When the sodium palladium arsenide Na₂PdAs₂ [Cmcm] is calculated with r2SCAN meta-GGA, the optical permittivity ε_opt is 13.27.
When K2Na2Se3S3 [P1] is calculated with r2SCAN meta-GGA, the optical permittivity ε_opt is 5.44.
When Mg2Si [Fm-3m] is calculated with HSE06 hybrid DFT, the optical permittivity ε_opt is 12.88, the frequency of the lowest-lying optic mode at the zone centre is 264 1/cm and the frequency of the highest optical mode at the Γ point (LO–TO splitting included) is 354 1/cm. As measured, it has an electronic permittivity of 13.3.
We ran r2SCAN meta-GGA on Ba₂AcN₂Cl [Cm] and found that its optical permittivity ε_opt is 5.68.
When K2NbSbO6 [I4/mmm] is calculated with HSE06 hybrid DFT, the optical permittivity ε_opt is 4.24, the frequency of the lowest-lying optic mode at the zone centre is 122 1/cm, the frequency of the highest optical mode at the Γ point (LO–TO splitting included) is 878 1/cm and the mean infrared-active phonon frequency is 168 1/cm.
We ran r2SCAN meta-GGA on cesium azide [C2/m] and found that its optical permittivity ε_opt is 2.74.
When Ca2InNbO6 [P21/c] is calculated with r2SCAN meta-GGA, the optical permittivity ε_opt is 4.39, the frequency of the lowest-lying optic mode at the zone centre is 96 1/cm, the frequency of the highest optical mode at the Γ point (LO–TO splitting included) is 774 1/cm and the mean infrared-active phonon frequency is 171 1/cm.
When boron nitride [Amm2] is calculated with r2SCAN meta-GGA, the optical permittivity ε_opt is 4.23. Experiment gives BN (zincblende, F-43m) an electronic permittivity of 4.5.
We ran r2SCAN meta-GGA on Be(N3)Cl [C2/m] and found that its optical permittivity ε_opt is 2.69.
We ran r2SCAN meta-GGA on SnP₂S₆ [C2] and found that its optical permittivity ε_opt is 5.03. Experimentally, SnP2S6 (R3) has an electronic permittivity of 6.645 (single crystal, in the basal plane, constant term A).
We ran r2SCAN meta-GGA on RhSi3SbAs2 [Cm] and found that its optical permittivity ε_opt is 19.22.
We ran r2SCAN meta-GGA on TaO2(ClO2) [P21/m] and found that its optical permittivity ε_opt is 4.14.
When the cesium niobium tungsten oxide CsNbW₂O₉ [Cmm2] is calculated with HSE06 hybrid DFT, the optical permittivity ε_opt is 4.49, the frequency of the lowest-lying optic mode at the zone centre is -84 1/cm and the frequency of the highest optical mode at the Γ point (LO–TO splitting included) is 991 1/cm.
We ran r2SCAN meta-GGA on chalcopyrite copper indium sulfide [I4̄2d] and found that its optical permittivity ε_opt is 9.21, its wavenumber of the softest optical phonon is 72 1/cm, its frequency of the highest optical mode at the Γ point (LO–TO splitting included) is 339 1/cm, its greatest of the three principal refractive indices is 3.05 and its average In BEC is 2.90 e. In the lab, it shows an electronic permittivity of 6.3 (298 K, from refractive index squared).
When KSm₂Sb₃Se₈ [Pnma] is calculated with r2SCAN meta-GGA, the optical permittivity ε_opt is 13.23.
When K₃Ba₃AsP₂ [P6̄2m] is calculated with r2SCAN meta-GGA, the optical permittivity ε_opt is 7.10.